Within PBEsol, Hf₂TiCN₂ [Imm2] is found to have a volume of 11.1 Å3/atom.

Within MACE-MPA-0 (machine-learned potential), InN (+3% biaxial strain in the (0001) plane) is found to have a volume of 16.8 Å3/atom. In the lab, unstrained InN (P63mc) shows a volume of 15.39 Å³/atom (diffraction).

TiHfGe₂Si₂ [C2] was studied in SevenNet-l3i5 (machine-learned potential), where its volume equals 16.2 Å3/atom.

GaAlP₂ [P-4m2] (+0.75% uniaxial strain along [100]) was studied in PBE+D3(BJ), where its volume equals 20.4 Å3/atom.